DFT results

GeSi<sub>5</sub>C<sub>6</sub> (P-4m2) by PBEsol → elastic Debye temperature 1038 K
In<sub>4</sub>SiO<sub>8</sub> (C2/m) by PBEsol → formation energy -1.76 eV/atom
TaW<sub>3</sub>Se<sub>8</sub> (Imm2), uniaxially strained by +0.5% along [100] by r²SCAN+D3(BJ) → volume 20.9 Å³/atom
Ti2AlC MAX phase (P63/mmc) by PET-OMat-S (machine-learned potential) → elastic constant C44 103.7 GPa, Poisson's ratio (Hill average) 0.176, longitudinal speed of sound in a polycrystal 8.417 km/s, transverse speed of sound in a polycrystal 5.277 km/s, elastic Debye temperature 717.8 K [experimental value: Poisson's ratio = 0.19, longitudinal speed of sound = 8500 m/s (211 MAX phase), transverse speed of sound = 5.423 km/s (polycrystal, resonant ultrasound spectroscopy), Debye temperature = 732 K (polycrystal, from elastic constants, ultrasonic speeds of sound)]